Calculated properties

compound; space group; system; method; remark; calculated smallest direct gap [eV]; expt.
germanium(IV) sulfide; P4_2/nmc; atomically thin sheet, 3 layers; PBEsol+D3; -; 1.383; -
wurtzite GaP; P63mc; -; rSCAN; -; 1.794; GaP (wurtzite, P63mc): band gap 2.13 eV (nanostructure, 4 K)
HfZrO4; Pmmn; (100) surface, 5.4 Å film; HSE06@PBE; -; 4.344; -
SbInSeTe2; R3m; atomically thin sheet, 1 layer; r2SCAN+D3(BJ); -; 0.910; -
Ge3SSeTe; Cm; (010) surface plane, 8.0 Å film; PBE; -; 0.937; -
diaspore (HAlO2); -; -; HSE06@PBE; -; 7.876; -
SnPt2S6; C2/m; -; HSE06@PBE; -; 2.085; -
GeSiO4; P-42_1m; -; HSE06@PBE; -; 4.815; -
Ga3P2Sb; Imm2; (010) surface, 18.2 Å film; PBEsol; -; 0.551; Ga3P2Sb (alloy, F-43m): band gap 1.65 eV (film)
InGaSe2; C2/m; atomically thin sheet, 1 layer; HSE06@PBE; -; 2.165; -
zinc-blende gallium(III) nitride; -; -; vdW-DF-cx; -; 1.538; band gap 3.23 eV (cubic, 300 K)
Pt3SSe5; Cm; atomically thin sheet, 2 layers; optB86b-vdW; -; 0.354; -
rutile magnesium difluoride; P4_2/mnm; (110) surface plane, 9.8 Å film; PBE; -; 5.967; bulk MgF2 (P42/mnm): optical gap 11.8 eV (single crystal)
Sc2Te3; R-3m; sheet, 1 layer; HSE06; -; 1.892; -
BeZn3S3Se; P3m1; (11-20) surface plane, 3.7 Å film; HSE03; -; 4.283; -
La4N2S3; Pnnm; (100) surface plane, 13.6 Å film; LDA; doubtful: the cells may differ in a second way, such as a distortion that only some of them made, so their differences needn't come from the stated change; 0.865; -
AlGaN2; P-4m2; -; PBE0; -; 4.776; -
In2SeS; Pmn21; (100) surface, 4.0 Å film; HSE06@PBE; -; 2.044; -
SnSi2; I4_1/amd; (100) surface plane, 6.1 Å film, hydrogen-capped; WC; -; 0.818; -
alpha-SnO; P4/nmm; -; PBE+D3(BJ); doubtful: the gap is so narrow that the bands may be crossed or inverted; 1.866; smallest direct gap 2.27 eV
InGaSSe; R3m; atomically thin sheet, 1 layer; r2SCAN+D3(BJ); -; 2.418; -
Al3P2As; I-4m2; (100) surface plane, 7.9 Å film; PBEsol; -; 1.628; -
gallium(III) arsenide; -; (110)-oriented film, about 10 Å thick; HSE06@PBE; -; 1.506; -
CsCl-type rubidium bromide; -; (110) surface plane, 8.6 Å film; PBE+D4; -; 3.577; bulk RbBr (rocksalt, Fm-3m): band gap 7.4 eV
HfTi3N4Cl4; Cmm2; atomically thin sheet, 2 layers; LDA; -; 0.451; -
AlBN2; R3m; (11-20) surface plane, 7.1 Å film; rev-vdW-DF2; -; 2.302; -
Ga4AlAs5; Imm2; (100) surface plane, 4.0 Å film; HSE06@PBE; doubtful: the k-points may have missed a band edge, or a crossing of bands; 2.263; Al0.2Ga0.8As (alloy, F-43m): band gap 1.7 eV (film, host layers of quantum well solar cell)
zinc-blende mercuric selenide; -; (110) surface plane, 6.6 Å film; HSE06; -; 1.390; bulk HgSe (F-43m): band gap 0.0 eV (zero-gap material)
BC2N; P222_1; (110) surface plane, 7.7 Å film; MS2; -; 0.898; -
CaCdF4; C2/m; (100) surface plane, 18.7 Å film; HSE06@PBE; -; 6.465; -
ZnPS3; C2/m; -; BLYP+D3; -; 2.480; -
Ga3ScAl2N6; P31m; (10-10) surface plane, 9.8 Å film; PBE; -; 2.180; -